Simulation summary

formula  space group  case  observed  functional  calculated E_gap [eV]
Ga7Te10  R32  +1% biaxial strain in the (0001) plane  -  PBE  0.88
ZrSe2  -  ultrathin sheet  -  r2SCAN  0.90
LaYGa2O6  R32  at 5 GPa  -  PBE  3.79
K5Sr2Bi3  I4/mmm  on the lattice of Rb5Sr2Bi3  -  PBEsol  0.00
Pd2Cu  Cmcm  at 8 GPa  -  PBEsol  0.00
ScSbSTe2  -  ultrathin sheet  -  HSE06  1.44
wurtzite GaN  P63mc  +2% uniaxial strain along [1-100], other dimensions held  unstrained GaN (wurtzite, P63mc): band gap = 3.5 eV  PBEsol  1.42
BiSmCuO4  I4mm  -  -  PBEsol  0.00
Ni3ISn2N  R3m  -1% uniaxial strain along [1-100]  -  vdW-DF-cx  0.00
YTaO4  P21  -  YTaO4 (phase not stated): optical gap = 5.1 eV (absorbance spectrum)  WC  3.10
Al2PAs  R3m  -  -  LDA (VWN)  1.28
Ga2Al2AsP3  Fmm2  -  -  GW (G0W0@PBE)  1.95
TiO2(B)  C2/m  +0.75% biaxial strain in the (100) plane  TiO2 (TiO2 (B), C2/m): band gap = 3.0 eV (n-type)  PBEsol  2.71
NbMo3  R-3m  on the lattice of WMo3  -  PBEsol  0.00
La2LuScO6  Pm  -  -  r2SCAN  3.87
BaPbTi2O6  Imm2  -1.5% biaxial strain in the (001) plane, other dimensions held  -  PBE  2.41